DFT results

| formula | symmetry | system | method | remark | result | observed |
|---|---|---|---|---|---|---|
| SnGe4Te5 | I4/mmm | - | PBE | - | volume per atom 28.4 Å³/atom | - |
| Na$_2$Fe$_2$Nb$_4$O$_{13}$ | C2/m, no. 12 | - | PBE+U | - | largest single-site spin moment (m$_{max}$) 3.730 μB | - |
| InAlS$_3$ | R$\bar{3}$, no. 148 | - | WC | - | electron band mass 0.12 m₀ | - |
| Y$_3$Ga$_2$Al$_3$N$_8$ | P3m1, no. 156 | - | PBE | - | computed minimum direct energy gap 1.882 eV | - |
| ordered InP$_{0.375}$As$_{0.625}$ | Amm2, no. 38 | 54% unlike-species pairs, Amm2 ordering | r2SCAN | - | enthalpy of formation -0.38 eV atom⁻¹ | - |
| Ba$_2$PbSnO$_6$ | Fm$\bar{3}$m, no. 225 | - | PBEsol | without LO-TO splitting | highest optical phonon frequency at Γ 707 cm⁻¹ | - |
| ZrMoCN | P-3m1 | -3% biaxial strain in the (0001) plane | PBEsol | - | D(E) averaged from about 0.2 eV below to about 0.2 eV above E$_F$ 0.552 states/eV per atom; E(ε) − E(0) 27.48 meV per atom; mean in-plane stress σ$_∥$ (positive = tensile) -13.76 GPa | - |
| ferroelectric lithium metatantalate | - | -2% uniaxial deformation along [11$\bar{2}$0] | PBEsol | - | directional harmonic mean hole mass ⟨1/m$_h$*⟩⁻¹ 1.748 m₀; E(ε) − E(0) 2.890 meV per atom; stress along the uniaxial loading direction (positive for tension) -4.073 GPa | - |
| TaN | P63/mmc | - | LAK | - | D(E) averaged from about 0.2 eV below to about 0.2 eV above E$_F$ 0.236 states/eV per atom | - |
| Mn$_6$NiAlC$_2$ | P4/mmm, no. 123 | - | PET-OMat-S (machine-learned potential) | - | volume per atom 11.0 Å³/atom | - |
| ordered Si$_{0.5}$Ge$_{0.125}$Sn$_{0.375}$ | P2, no. 3 | - | PET-MAD-S 1.6 (machine-learned potential) | - | enthalpy of formation 0.14 eV atom⁻¹ | - |
| cubic calcium hafnium oxide | - | 9 GPa | PBE | - | volume per atom 13.3 Å³/atom | - |
| LuFeCrO$_4$ | R3m, no. 160 | +3.6% uniaxial deformation along [0001] | PBE | - | D(E) averaged from about 0.2 eV below to about 0.2 eV above E$_F$ 0.680 states/eV per atom; spin polarisation near the Fermi level -60.92 %; largest single-site spin moment (m$_{max}$) 3.685 μB; stress along the uniaxial loading direction (positive for tension) 5.568 GPa | - |
| Fe$_3$NiP$_4$ | Pm, no. 6 | +3% uniaxial deformation along [100] | revTPSS | - | volume per atom 11.3 Å³/atom | - |
| tetragonal barium iron arsenide | - | - | PBE | - | volume per atom 20.2 Å³/atom | volume 20.43 Å³/atom (293 K, diffraction) |
| Cd$_2$AsCl | R3m, no. 160 | - | PBE+D3(BJ) | doubtful: the cell is unstable against strain in DFT | c$_{11}$ 40.28 GPa; c$_{12}$ 58.46 GPa; c$_{13}$ 15.63 GPa; c$_{33}$ 33.05 GPa; c$_{44}$ 4.78 GPa | - |